Computed values

- BaCaMo2N2 (P-4m2): PBEsol V/N 18.5 A^3/atom
- Mo4ZnGeC2 (P-6m2): r²SCAN V/N 13.2 A^3/atom
- InGeAlTe3 (P3m1): LAK (remark: doubtful: it relaxed to a cell whose proportions differ from the given one's by over 8%) V/N 33.2 A^3/atom
- Al5PAs2Sb2 (Imm2): r2SCANh V/N 24.7 A^3/atom
- Ag3Sb (Pmmn), (010) biaxial strain, ε = +1.5%: PET-OMat-S (machine-learned potential) V/N 20.1 A^3/atom; vs experimental value: unstrained Ag3Sb (Pmmn): volume = 19.03 Å³/atom (diffraction)
- MgZrAuAg (F-43m): PBEsol V/N 18.3 A^3/atom
- Mo6GaSb (Pm-3): PBEsol V/N 15.5 A^3/atom
- NaPt2Se3 (R-3m): LDA V/N 21.8 A^3/atom